Computed values

Calculations on IrAlF6 (R-3) with DFT (PBEsol) yield an average volume per atom of 11.4 Å³/atom. Calculations on ZnCdGe2N4 (Pc) with DFT (r2SCAN) yield an average volume per atom of 12.3 Å³/atom. Calculations on Hf4GaGeB2 (Amm2) with DFT (r2SCAN) yield an average volume per atom of 17.3 Å³/atom. With DFT (r2SCAN), we obtain for CrRh2Te4 (C2/m) (remark: doubtful) an average volume per atom of 23.4 Å³/atom. Calculations on hafnium diselenide (C2/m) with PET-OMat-S+D3(BJ) (machine-learned potential) yield an average volume per atom of 24.6 Å³/atom. Calculations on VCoNi2Si5 (Imm2) with SevenNet-l3i5 (machine-learned potential) yield an average volume per atom of 13.2 Å³/atom. Calculations on Ba2CuO3 (Immm) with r2SCAN+rVV10 yield an average volume per atom of 16.8 Å³/atom. Calculations on ZnSnS3 (R-3) with r2SCAN+D3(BJ) yield an average volume per atom of 21.2 Å³/atom. As measured, Cs2PaF7 (C2/c) has a volume of 18.07 Å³/atom (100 K, diffraction). Calculations on Cs2PaF7 (C2/c) with DFT (PBEsol) yield an average volume per atom of 18.2 Å³/atom. With DFT (PBEsol), we obtain for ScCoGe (P-62m) an average volume per atom of 14.7 Å³/atom. Calculations on CuHg2AlSe4 (I-4) with TM yield an average volume per atom of 24.9 Å³/atom. With rVV10, we obtain for Ti3VTe8 (R-3m) an average volume per atom of 28.3 Å³/atom. Calculations on CaTaIr (P4/nmm) with PET-OMAD-S (machine-learned potential) yield an average volume per atom of 22.7 Å³/atom. With PET-OMat-S (machine-learned potential), we obtain for BaCu2In (R-3m) an average volume per atom of 25.3 Å³/atom. With PET-MAD-S 1.6 (machine-learned potential), we obtain for K3ScH6 (C2/m) an average volume per atom of 17.6 Å³/atom. Calculations on Ag2CdSiSSe3 (Cm) with DFT (r2SCAN) yield an average volume per atom of 24.8 Å³/atom. As measured, K2UO4 (I4/mmm) has a volume of 17.62 Å³/atom (diffraction). Calculations on K2UO4 (I4/mmm) with SevenNet-0 (machine-learned potential) yield an average volume per atom of 18.2 Å³/atom. Calculations on Ba3Pd2Zn4 (C2/m) with r2SCAN+SOC yield an average volume per atom of 27.1 Å³/atom. Calculations on Ti2B (C2/m) with HISS yield an average volume per atom of 12.7 Å³/atom. With DFT (PBEsol), we obtain for BaPd4B (Pnma) an average volume per atom of 16.8 Å³/atom. With DFT (r2SCAN), we obtain for LiCuNb2Se6 (R3) an average volume per atom of 21.6 Å³/atom. Calculations on KRhSeS (C2/m) with SOGGA yield an average volume per atom of 20.9 Å³/atom. With DFT (r2SCAN), we obtain for Co4Pd (P-3m1) an average volume per atom of 11.7 Å³/atom. Calculations on Ag3Cl5 (C2/m) with PET-OMat-S (machine-learned potential) (remark: doubtful: it relaxed to a cell whose proportions differ from the given one's by over 8%) yield an average volume per atom of 27.0 Å³/atom.